First-principles data

At the GGA-PBEsol level, Al5Ru (space group P2/m) shows a K0 of 123 GPa. According to PBEsol+DMFT, Al2FeIr2PdTi2 (space group P-4m2) (-2% biaxial strain in the (001) plane) has a highest long-lived on-site d-electron moment in the paramagnetic (PM) phase of 0.569 μ_B, a largest instantaneous d-shell magnetic moment of 1.750 μ_B and a quasiparticle mass enhancement 1/Z of 1.425. At the PBEsol+D3 level, Mg2STe (space group I-42d) shows a total energy with respect to the P3m1 structure of -34.08 meV per atom. At the sX-LDA level, zincblende GaSb (-1.2% biaxial strain in the (111) plane) shows a calculated lowest direct band-gap energy E_dir of 0.505 eV. When unstrained GaSb (zincblende, F-43m) is measured, the band gap is 0.75 eV (300 K, direct). According to GGA-PBEsol, C6NbTa4Ti (space group P3m1) has a K0 of 325 GPa. According to PBE0-1/3, rocksalt CaSe (space group Fm-3m) has a calculated energy band gap of 4.2 eV. Experiment gives CaSe (Fm-3m) a band gap of 3.85 eV. At the GGA-PBEsol level, O4ScTa (space group P21/c) shows a ⟨ε∞⟩ of 5.349 and an orientationally averaged refractive index in the long-wavelength limit of 2.313. At the HSE06 hybrid DFT level, BiFe2O8Sb (space group Immm) shows a lattice parameter a of 6.294 Å, a unit cell dimension b of 6.502 Å, a c lattice constant of 6.727 Å, a mass density of 6.881 g/cm^3, a mean nearest-neighbour distance of 1.997 Å and a maximum first-shell Fe–neighbour separation r_max of 2.048 Å. At the HSE06 hybrid DFT level, C2SiTi (space group P63mc) (on the lattice of HfSiC2) shows a calculated lowest direct band-gap energy E_dir of 1.806 eV. At the r2SCAN meta-GGA level, CsK2OI (space group P4/mmm) shows an E_f of -1.4 eV atom⁻¹. At the DFT-LDA level, CdHfN2 (space group I41/amd) shows a volume of 12 Å3/atom. At the GGA-PBEsol level, MgSe7Y4 (space group Cm) (+3% uniaxial strain along [010], other dimensions held) (remark: doubtful) shows a static k value of 22.